DFT results

| Formula | Symmetry | System | Functional | Remark | Calculated VBM–CBM gap [eV] | measured |
|---|---|---|---|---|---|---|
| iridarsenite (iridium diarsenide) | - | - | B3LYP | - | 1.52 | optical gap 1.0 eV (300 K, direct, approximate) |
| 2H-SnS2 | P-3m1 | on the r2SCAN+rVV10 structure | G0W0@PBE | - | 2.38 | band gap 2.2 eV (2H, indirect) |
| ferroelectric lithium tantalate | R3c | structure relaxed at the r²SCAN level | G0W0@r2SCAN | - | 5.93 | band gap 4.7 eV |
| YCd₄O(BO₃)₃ | Cm | - | B3LYP | - | 3.93 | - |
| gamma-germanium nitride | - | structure relaxed at the r²SCAN level | B3LYP | - | 3.86 | - |
| K4Nb2S11 | Pca21 | on the r2SCAN+rVV10 structure | r2SCAN with its own U and V | - | 1.98 | - |
| monoclinic thallium gallium diselenide | C2/c | - | HSE06+D3 | D3 may have made this false; it relaxed far from the starting structure | 1.96 | band gap 1.93 eV |
| LiFePO4 | Pnma | on the r2SCAN+U structure | PBE0 | - | 4.94 | - |
| Mg10Si3O14(OH)4 | Pnn2 | - | RPBE | - | 4.82 | - |
| Sr2SnS3F2 | Pnma | on the r2SCAN structure | HISS | - | 3.72 | Sr2SnS3F2 (orthorhombic): band gap 3.06 eV |
| Magnéli phase V₅O₉ | - | using the r2SCAN+U-optimized structure | PBEsol-1/2 | - | 0.00 | band gap 0.2 eV |
| lithium gallium selenide | Pna2₁ | - | BLYP | - | 1.81 | band gap 3.13 eV (295 K, optical transmittance) |
| BiNbO4 | Pnna | - | B3LYP | - | 4.80 | optical gap 3.08 eV (at an unstated temperature, by diffuse reflectance, on a polycrystal) |
| NaCl-type cesium hydride | - | - | HSEsol | - | 3.04 | band gap 4.4 eV (at zero pressure) |
| monoclinic lanthanum dititanate | - | - | B3LYP | - | 4.92 | band gap 3.8 eV (monoclinic perovskite) |
| CsTmCdTe₃ | Cmcm | geometry optimized at the r²SCAN+rVV10 level | DD-RSH-CAM | 4f levels left out | 2.56 | band gap 2.01 eV (orthorhombic) |